Calculated properties

WC gives MgZn2Se3 (space group I-4m2) (-1% biaxial strain in the (001) plane) a volume of 23.4 Å³/atom.
LDA gives AlB3As4 (space group R3m, #160) (at a pressure of 8 GPa) a volume of 14.3 Å³/atom.
HSE06 predicts that CaAlInO4 (space group P21/m, #11) has a volume of 12.1 Å³/atom.
PBEsol gives RbK3Zn2As2H2 (space group Pm) a volume of 25.8 Å³/atom.
MACE-MPA-0 (machine-learned potential) predicts that MoGeC2 (space group P3m1, #156) has a volume of 12.2 Å³/atom.
PBEsol gives CsCuS (space group P63/mmc, #194) a volume of 24.1 Å³/atom.
rVV10 gives SrMgCuGa (space group R3m, #160) a volume of 24.8 Å³/atom.
LDA predicts that antifluorite Na2O has a volume of 13.3 Å³/atom. Measurements on Na2O (Fm-3m) find a volume of 14.25 Å³/atom (diffraction).
r2SCAN gives Al2PAs (space group I-42d) a volume of 21.6 Å³/atom.
MACE-MPA-0 (machine-learned potential) gives Lu2SbO2 (space group I4/mmm, #139) a volume of 18.4 Å³/atom.
PET-OMat-S (machine-learned potential) predicts that In2GaN3 (space group I-4m2, #119) has a volume of 14.6 Å³/atom.
HSE06 gives V6InSb (space group Pm-3, #200) a volume of 14.7 Å³/atom.
optB88-vdW gives α-Sn (space group Fd-3m, #227) (+2% equibiaxial strain in (111)) a volume of 37.6 Å³/atom. Experimentally, unstrained Sn (Fd-3m) has a volume of 34.19 Å³/atom (diffraction).
LDA predicts that LaAgCdSb2 (space group P3m1, #156) (at a pressure of 4 GPa) has a volume of 25.6 Å³/atom.
LDA predicts that Ga2SeI4 (space group I4/mmm, #139) has a volume of 32.6 Å³/atom.
vdW-DF3-opt1 gives Au3Cu (space group P63/mmc, #194) a volume of 15.9 Å³/atom. When Au3Cu (Pm-3m) is measured, the volume is 15.76 Å³/atom (diffraction).
SevenNet-0 (machine-learned potential) predicts that Sc4PS4 (space group I4/m) has a volume of 20.0 Å³/atom.
r2SCAN predicts that Zn3SSe2 (space group I-4m2, #119) (+1.6% equibiaxial strain in (001)) has a volume of 21.9 Å³/atom.
r2SCAN gives TiTaMo2 (space group Fm-3m, #225) a volume of 16.2 Å³/atom.
r2SCAN predicts that Ag2SiS3 (space group Cc, #9) (uniaxial strain ∥ [010]: -3%) has a volume of 21.1 Å³/atom.
PBEsol predicts that ScAgSe2 (space group P3m1, #156) has a volume of 22.9 Å³/atom.
HSE06 gives Be2Zn2TeSe3 (space group Pm, #6) (-1% equibiaxial strain in (100)) a volume of 20.9 Å³/atom.
BEEF-vdW predicts that ScTiP2 (space group R-3m, #166) (at a pressure of 20 GPa) has a volume of 14.8 Å³/atom.
PET-OMAD-S (machine-learned potential) predicts that Ag2Al2SSe3 (space group C2, #5) has a volume of 23.1 Å³/atom.
r2SCAN gives Sn9C (space group R3m, #160) a volume of 31.6 Å³/atom.
LDA predicts that Ti2MoAlN2 (space group Imm2, #44) has a volume of 11.6 Å³/atom.
PBEsol gives Li3UO4 (space group I4/mmm, #139) (uniaxial strain ∥ [100]: +2%) a volume of 10.4 Å³/atom.
GFN1-xTB (tight binding) predicts that 6H-SiC (space group P63mc) has a volume of 11.3 Å³/atom. In the lab, it shows a volume of 10.36 Å³/atom (6-layer polytype, diffraction).
r2SCAN+D3(BJ) gives Pd4Se3S5 (space group P3m1, #156) a volume of 18.2 Å³/atom.
HSE06 gives Ga2BP3 (space group Imm2, #44) a volume of 17.0 Å³/atom.
r2SCAN predicts that NiCu3 (space group Cmmm) has a volume of 11.1 Å³/atom.
LDA gives MgCd3Te4 (space group C2/m) a volume of 25.8 Å³/atom.